Simulation summary

monoclinic arsenic(III) selenide; r²SCAN+D4; atomic volume 28.1 A^3/atom [observed: volume = 25.93 Å³/atom (diffraction)]
Co₃ZnGe₄ (R-3m, rhombohedral); r2SCAN; bulk modulus K 143 GPa
BaCuGa (P213); r2SCAN; shear modulus G 20 GPa; E-modulus 51 GPa
Tm₆MgSb₂ (P-62m, hexagonal); r2SCAN (remark: 4f moments left out; the magnetic order is undecided); max. atomic moment 0.16 μ_B; spontaneous magnetization 0.00 T; magnitude of the spin polarisation of the Fermi-level density of states 0.00 %